At the PET-OMAD-S+D3(BJ) (machine-learned potential) level, AlBNAs (No. 160) (remark: without LO-TO splitting) shows an ω_max(Γ) of 870 cm⁻¹.
According to PBEsol, Be (P63/mmc) (at 4.5 GPa) (remark: without LO-TO splitting) has an ω_max(Γ) of 729 cm⁻¹.
At the r2SCAN level, trinickel silicide (Ni₃Si) (No. 221) (+1.6% uniaxial strain along [111]) (remark: without LO-TO splitting) shows an ω_max(Γ) of 337 cm⁻¹.
At the PBEsol level, Hf₂N₂S (No. 164) (remark: without LO-TO splitting) shows an ω_max(Γ) of 627 cm⁻¹.
At the PBEsol level, Be₅Pt (No. 216) (remark: without LO-TO splitting) shows an ω_max(Γ) of 887 cm⁻¹.
According to PET-MAD-S 1.6 (machine-learned potential), VWC (No. 119) (remark: without LO-TO splitting) has an ω_max(Γ) of 799 cm⁻¹.
According to PBEsol, thallium bismuth sulfide (TlBiS₂) (No. 166) (remark: without LO-TO splitting) has an ω_max(Γ) of 237 cm⁻¹.
According to PBE, hexagonal tantalum diboride (remark: doubtful; without LO-TO splitting) has an ω_max(Γ) of 801 cm⁻¹.
According to PBE, Al2AsP (R-3m) (remark: without LO-TO splitting) has an ω_max(Γ) of 323 cm⁻¹.
At the PET-OMat-S (machine-learned potential) level, Ti2PtAl (I4/mmm) (remark: without LO-TO splitting) shows an ω_max(Γ) of 333 cm⁻¹.
According to rev-vdW-DF2, kotulskite (palladium monotelluride) (at 1 GPa) (remark: without LO-TO splitting) has an ω_max(Γ) of 170 cm⁻¹.
According to PBEsol, GaAlN2 (P4/nmm) (remark: without LO-TO splitting) has an ω_max(Γ) of 714 cm⁻¹.
At the PBEsol level, TaNbN2 (P-3m1) (remark: without LO-TO splitting) shows an ω_max(Γ) of 673 cm⁻¹.
At the PET-MAD-S 1.6 (machine-learned potential) level, Mo₂SiP (No. 187) (remark: without LO-TO splitting) shows an ω_max(Γ) of 456 cm⁻¹.
According to PBEsol, fluorite-type AuGa₂ (-1.2% uniaxial strain along [001]) (remark: without LO-TO splitting) has an ω_max(Γ) of 151 cm⁻¹.
According to PBEsol, Ti₂AgAl (No. 156) (remark: without LO-TO splitting) has an ω_max(Γ) of 322 cm⁻¹.
At the PET-OMat-S (machine-learned potential) level, aluminum nitride (AlN) (at 4 GPa) (remark: without LO-TO splitting) shows an ω_max(Γ) of 720 cm⁻¹. Measurements on AlN (F-43m) find a highest zone-centre phonon of 646 cm⁻¹ (film, infrared spectroscopic ellipsometry).
According to PBEsol, GaAlP₂ (No. 156) (remark: without LO-TO splitting) has an ω_max(Γ) of 436 cm⁻¹.
At the LDA level, AgCuAl₂ (No. 225) (remark: without LO-TO splitting) shows an ω_max(Γ) of 245 cm⁻¹.
At the PET-OMAD-S (machine-learned potential) level, Li₃Al₂ (No. 166) (remark: without LO-TO splitting) shows an ω_max(Γ) of 381 cm⁻¹.
According to PET-OMat-S (machine-learned potential), CdAu₅ (No. 216) (remark: without LO-TO splitting) has an ω_max(Γ) of 216 cm⁻¹.
At the PET-OMAD-S (machine-learned potential) level, chalcopyrite cadmium silicon arsenide (remark: without LO-TO splitting) shows an ω_max(Γ) of 378 cm⁻¹.
At the PBEsol level, TiRuRhAl (No. 99) (remark: without LO-TO splitting) shows an ω_max(Γ) of 399 cm⁻¹.
At the PBEsol level, KZnSb (No. 187) (remark: without LO-TO splitting) shows an ω_max(Γ) of 211 cm⁻¹.